Calculated properties

compound & space group & case & expt. & method & remark & result \\
\hline
Mo$_4$Ta & I4/mmm & - & - & vdW-DF3-opt1 & - & volume 15.8 Å³ per atom \\
TiHgCu$_2$SSe$_3$ & Cm & - & - & PET-MAD-S 1.6 (machine-learned potential) & - & volume 22.6 Å³ per atom \\
ordered In$_{0.4}$Ga$_{0.6}$P$_{0.6}$As$_{0.4}$ & R3m & - & - & N12-SX & - & calculated band gap 1.11 eV \\
Ba$_3$SiSe$_5$ & I4/mcm & - & Ba3SiSe5 (orthorhombic, Pnma): band gap = 2.58 eV & HSE06 & - & calculated band gap 2.50 eV \\
Ga$_3$In$_4$P$_3$As$_4$ & R3m & ε_[0001] = -3%, uniaxial & - & r2SCAN & - & volume 24.5 Å³ per atom \\
Pt$_5$Mn & Cmmm & - & - & LDA & - & density of states within about 0.2 eV of the Fermi level 1.148 states/eV per atom; spin polarisation near the Fermi level 24.26 %; largest spin moment on one atom 3.576 μB \\
Al$_3$NiW$_2$ & R$\bar{3}$m & - & - & r2SCAN & - & volume 13.6 Å³ per atom \\
Tl$_3$Bi$_3$Se$_2$STe$_3$ & Cm & - & - & LDA & - & energy of formation -0.34 eV per atom \\
aluminium diboride & P6/mmm & - & - & LDA & - & resistivity times mean free path, ρλ (along c) 6.793 10⁻¹⁶ Ω m² \\
Ta$_2$Hf$_2$CN$_3$ & P4mm & in the Hf$_2$Zr$_2$CN$_3$ lattice & - & PBEsol & - & density of states within about 0.2 eV of the Fermi level 0.344 states/eV per atom \\
MgAgInSn & P3m1 & - & - & LDA & - & density of states within about 0.2 eV of the Fermi level 0.302 states/eV per atom; mean Fermi velocity 9.346 10⁵ m/s \\
NiCaSi$_2$ & R$\bar{3}$m & - & - & r2SCAN & - & volume 17.4 Å³ per atom \\
Zn$_8$Ni & I4/mmm & - & - & PET-OMat-S (machine-learned potential) & - & bulk modulus 84 GPa \\
NiAs-type magnesium monoxide & - & - & MgO (rocksalt, Fm-3m): band gap = 7.5 eV (approximate value) & HSE06 & - & calculated band gap 6.25 eV \\
B19 TiPd & Pmma & - & - & r2SCAN & - & lowest optical phonon at the zone centre (negative if imaginary) 78.43 cm⁻¹ \\
Li2ZnSnTe4 & I-42m & - & - & r2SCAN & - & hole mass (harmonic mean over directions) 0.352 m_e \\
ordered Ba$_{0.5}$Sr$_{0.5}$AgSb$_{0.25}$As$_{0.75}$ & Cm & - & - & HSE06 & - & density 6.199 g/cm³; mean distance to the nearest neighbour 2.910 Å; lattice constant a 19.28 Å; lattice constant b 4.655 Å; lattice constant c 8.067 Å; β of the conventional cell 114.7 ° \\
InGa3AlSb5 & R3m & - & - & HSE06 & - & calculated smallest direct gap 0.458 eV \\
TiIrRhPb & I-4m2 & - & - & r2SCAN & without LO-TO splitting & top optical phonon 230 cm⁻¹ \\
L21 Co$_2$FeGe & - & ε_[110] = +1.2%, uniaxial & unstrained Co2FeGe (full-Heusler, Fm-3m): saturation moment per atom = 1.385 μB & LDA & - & net moment 1.21 μB per atom \\
IrSr$_2$H$_5$ & I4mm & - & - & PBEsol+D3(BJ) & without LO-TO splitting & top optical phonon 1953 cm⁻¹ \\
Pd$_3$Mo & P6$_3$/mmc & - & - & HSE06 & - & density of states within about 0.4 eV of the Fermi level 0.626 states/eV per atom; highest zone-centre vibration of the computed cell 242.0 cm⁻¹ \\
ZnLaSi & I4$_1$md & - & - & HSE06 & - & density of states within about 0.2 eV of the Fermi level 0.513 states/eV per atom; shear modulus (Hill average) 62.25 GPa; Young's modulus (Hill average) 147.9 GPa; elastic constant C11 146.7 GPa; elastic constant C12 42.81 GPa; elastic constant C13 38.37 GPa \\
ordered Cs$_{0.75}$Rb$_{1.25}$Te & Pm & - & - & PBEsol & - & hole mass (harmonic mean over directions) 1.338 m_e; highest zone-centre vibration of the computed cell 95.76 cm⁻¹; energy of mixing from Cs2Te and Rb2Te in the Pnma structure 10.16 meV/atom \\
InAuMg$_2$ & Fm$\bar{3}$m & - & - & LDA & - & energy of formation -0.34 eV per atom \\
tetragonal TiNbAgAl$_{5}$ & P4/mmm & - & - & r²SCAN+rVV10 & - & volume 16.1 Å³ per atom \\
gallium mononitride & - & +6.75% [11$\bar{2}$0]/[1$\bar{1}$00] shear strain & GaN (P63mc): thermal conductivity = 2 W/(cm K) (single crystal, 1e+18 carriers per cm³, in the basal plane, 298 K, n-type, laser flash); unstrained GaN (P63mc): thermal conductivity = 2 W/(cm K) (300 K), thermal conductivity = 200 W/(m K) (along c) & PBEsol & - & lowest optical phonon at the zone centre (negative if imaginary) 132.4 cm⁻¹; mean lattice thermal conductivity at 300 K 200.8 W/(m K); lattice thermal conductivity across the c axis at 300 K 204.2 W/(m K); lattice thermal conductivity along the c axis at 300 K 193.9 W/(m K); mean lattice thermal conductivity at 300 K with a single isotope of each element 270.9 W/(m K) \\
LiNbO3-type zinc tin trioxide & R3c & ε_[0001] = +0.75%, uniaxial & - & PBEsol & doubtful & mean electronic relative permittivity 4.966; long-wavelength refractive index (mean over directions) 2.228 \\
AlIn3N4 & P-43m & - & - & r²SCAN+D4 & - & volume 14.0 Å³ per atom \\
GaSbSe4 & P-42c & - & - & optB88-vdW & - & bulk modulus 16 GPa \\
ordered CdSn$_{0.5}$Si$_{0.5}$N$_2$ & I$\bar{4}$ & - & - & r2SCAN & without LO-TO splitting & top optical phonon 811 cm⁻¹ \\
HgInAsSe & R3m & - & - & LDA & - & volume 27.6 Å³ per atom \\